{"compound": "HfO2", "space_group": "Pmn21", "method": "PET-OMAD-S+D3(BJ) (machine-learned potential)", "atomic volume [Å³ per atom]": 10.8, "measured": "HfO2 (P21/c): volume 11.53 Å³/atom (diffraction)"}
{"compound": "ZrAgZn₂", "space_group": "Cmcm, #63", "method": "DFT-HSE06", "atomic volume [Å³ per atom]": 17.4}
{"compound": "Au₂Zn₃", "space_group": "Fdd2, #43", "method": "DFT-PBEsol", "atomic volume [Å³ per atom]": 15.1}
{"compound": "tin ditelluride", "space_group": "P3̄m1, #164", "method": "PET-OMat-S (machine-learned potential)", "remark": "doubtful: it relaxed to a cell whose proportions differ from the given one's by over 8%", "atomic volume [Å³ per atom]": 31.7}
{"compound": "SrO₄Cl₂", "space_group": "Ccce, #68", "method": "HSE06+D3", "atomic volume [Å³ per atom]": 16.5, "measured": "volume 16.28 Å³/atom (293 K, diffraction)"}
{"compound": "CaPd₂Au₄", "space_group": "I4/mmm, #139", "method": "HISS+SOC", "atomic volume [Å³ per atom]": 18.5}
{"compound": "Al₈C₂S₃O₅", "space_group": "P1, #1", "method": "DFT-HSE06", "atomic volume [Å³ per atom]": 14.5}
{"compound": "YNiGa₂", "space_group": "Cmcm, #63", "method": "PET-OMat-S (machine-learned potential)", "atomic volume [Å³ per atom]": 17.4, "measured": "volume 17.18 Å³/atom (diffraction)"}
{"compound": "Ba2Au6Tl3In3", "space_group": "Pm", "method": "DFT-r2SCAN", "atomic volume [Å³ per atom]": 25.4}
{"compound": "Hg₂ZnSTe₂", "space_group": "I4̄m2, #119", "method": "r²SCAN+D3(BJ)-ATM", "atomic volume [Å³ per atom]": 29.5}
{"compound": "K2Ge2F4ICl", "space_group": "Pm", "method": "DFT-r2SCAN", "atomic volume [Å³ per atom]": 25.6}
{"compound": "Mn₃Sb₂", "space_group": "R3̄m, #166", "method": "DFT-r2SCAN", "remark": "doubtful", "atomic volume [Å³ per atom]": 19.7}
{"compound": "Sc₃Hf₃Ti₂N₈", "space_group": "R3̄m, #166", "method": "DFT-r2SCAN", "atomic volume [Å³ per atom]": 11.0}
{"compound": "Cu₄C₄N₄Se₃S", "space_group": "Cm, #8", "method": "PET-OMAD-S (machine-learned potential)", "atomic volume [Å³ per atom]": 18.5}
{"compound": "ZrTeS₂", "space_group": "Pm, #6", "method": "rev-vdW-DF2", "atomic volume [Å³ per atom]": 23.4}
{"compound": "Ni₂GaGe₂", "space_group": "Pmmn, #59", "method": "SevenNet-0 (machine-learned potential)", "atomic volume [Å³ per atom]": 14.5}
{"compound": "CaAl₂Se₂Te₂", "space_group": "Cccm, #66", "method": "DFT-r2SCAN", "atomic volume [Å³ per atom]": 29.2}
{"compound": "Fe₅Sb₃As", "space_group": "Imm2, #44", "method": "DFT-r2SCAN", "atomic volume [Å³ per atom]": 16.7}
{"compound": "TmNi2P2", "space_group": "I4/mmm", "method": "DFT-PBEsol", "atomic volume [Å³ per atom]": 13.5}
{"compound": "PbSbO2I", "space_group": "P21/m", "method": "AM05", "atomic volume [Å³ per atom]": 24.3}
{"compound": "Mg₆Pt₂Ag", "space_group": "P3̄m1, #164", "method": "SevenNet-0 (machine-learned potential)", "atomic volume [Å³ per atom]": 17.9}
{"compound": "CrPd₅Ru₃", "space_group": "Imm2, #44", "method": "DFT-PBEsol", "atomic volume [Å³ per atom]": 13.7}
{"compound": "Ca₈Ga₂Si", "space_group": "C2/m, #12", "method": "MACE-MPA-0 (machine-learned potential)", "atomic volume [Å³ per atom]": 30.1}
{"compound": "Sc₅GeSe₅", "space_group": "C2/m, #12", "method": "DFT-HSE06", "atomic volume [Å³ per atom]": 22.0}